{"compound": "holmium yttrium oxide (HoYO₃)", "space_group": "#155", "method": "DFT-HSE06", "remark": "4f levels left out", "calculated band gap [eV]": 5.99}
{"compound": "Mg₂I₂O₉", "space_group": "#1", "method": "DFT-r2SCAN", "calculated band gap [eV]": 0.98}
{"compound": "gadolinium ruthenium hydride (Gd₂RuH₆)", "space_group": "#225", "method": "DFT-r2SCAN", "calculated band gap [eV]": 0.00}
{"compound": "MgZnSi2P4", "space_group": "Pc", "method": "DFT-HSE06", "calculated band gap [eV]": 2.36}
{"compound": "nickel zinc boride (Ni₉Zn₇B₄)", "space_group": "#8", "method": "DFT-r2SCAN", "calculated band gap [eV]": 0.00}
{"compound": "Mg-Cd-Tl compound MgCd₂Tl", "space_group": "#139", "method": "DFT-r2SCAN", "calculated band gap [eV]": 0.00}
{"compound": "Na3LiSn2O6", "space_group": "C2/m", "method": "r²SCANh", "calculated band gap [eV]": 4.56}
{"compound": "Th-Pd-Sn compound ThPdSn", "space_group": "#62", "method": "DFT-r2SCAN", "calculated band gap [eV]": 0.00}
{"compound": "rubidium potassium arsenide (RbK₂As₇)", "space_group": "#9", "method": "DFT-HSE06", "calculated band gap [eV]": 2.27}
{"compound": "Cs-Au-Sn compound Cs₃AuSn₄", "space_group": "#44", "method": "DFT-HSE06", "calculated band gap [eV]": 1.04}
{"compound": "W₂ZnLa₂Ba₂O₁₂", "space_group": "#148", "method": "DFT-HSE06", "calculated band gap [eV]": 4.75, "experiment": "band gap = 3.75 eV (powder, diffuse reflectance)"}
{"compound": "rubidium tantalum fluoride (RbTaF₆)", "space_group": "#166", "method": "DFT-HSE06", "calculated band gap [eV]": 8.44}